Computed values

formula; symmetry; system; functional; result; measured
Cu2CdGeS4; Pc; -; DFT-r2SCAN; high-frequency dielectric constant ε_∞ (r2SCAN) 8.07; -
Bi2F4O; C2/c, monoclinic; -; the study of doping limits (r²SCAN+rVV10, against HSE06's band edges); "n-type pinning energy below the CBM 1.95 eV; p-type dopability limit above the valence band edge 2.16 eV"; -
Zn2SnSiN4; Pmn21; (010) surface; r²SCAN+rVV10; IP 5.43 eV; -
Ag4Ca3Mg7; C2/m, monoclinic; -; DFT-r2SCAN; net magnetization 0.00 μB/atom; -
AlO3Y; Pnma, orthorhombic; -; r²SCAN0; volume per atom 10.0 A^3/atom; AlO3Y (P63/mmc): volume 12.34 Å³/atom (diffraction)
Cu2Ni7; P-3m1, trigonal; -; DFT-r2SCAN; incompressibility 205 GPa; -
CdNi4Sb12; Im-3, cubic; -; r²SCAN+rVV10; enthalpy of formation -0.11 eV atom⁻¹; -
C2MgO6Tl2; R-3, rhombohedral; -; r²SCAN+rVV10; incompressibility 30 GPa; -
C3GaNSi3; Pm, monoclinic; -; r²SCANh; net magnetization 0.00 μB/atom; -
Sb16Si7TcZn8; I-4, tetragonal; -; DFT-PBEsol; "shear modulus G 28 GPa; Young's modulus of elasticity 73 GPa"; -
Zr2Zn3Al; Pmm2; (013) surface; DFT-r2SCAN; surface energy σ 1.84 J m⁻²; -
O14Ru3Sr6; P3, trigonal; -; DFT-HSE06; calculated smallest direct band-gap energy E_g,dir 0.86 eV; -
AuO3Se; P-1, triclinic; -; DFT-HSE06; "calculated smallest direct band-gap energy E_g,dir 2.54 eV; calculated SOC-corrected band gap 2.22 eV"; -
Co7Ga3; C2/m, monoclinic; B at an interstitial site; DFT-r2SCAN; "binding energy of a single interstitial B atom -0.55 eV; volume change on inserting one B atom 7.8 Å³; net cell magnetic moment change ΔM for one added B atom -1.03 μB"; -
scheelite-type GeHfO4; -; -; HSE06 (on a learned potential's structures, which DFT didn't relax again where its forces were small, with any size correction from that potential's own relaxations, and in HSE06's lattice); lowest barrier to long-range interstitial Cu migration with the HSE06 hybrid functional 0.843 eV; -
SeSi; Cmc21, orthorhombic; -; an optimally tuned hybrid (PBE-based, with a spin-orbit correction); offset of the lowest direct gap above the band gap, calculated with the optimally tuned hybrid 0.07 eV; -